In the lab, Ag3Ge5P6 (I-43m) shows a volume of 19.64 Å³/atom (diffraction).
Q: What does r2SCAN give for Ag3Ge5P6 (space group I-43m)?
A: The cell volume per atom is 19.9 A^3/atom.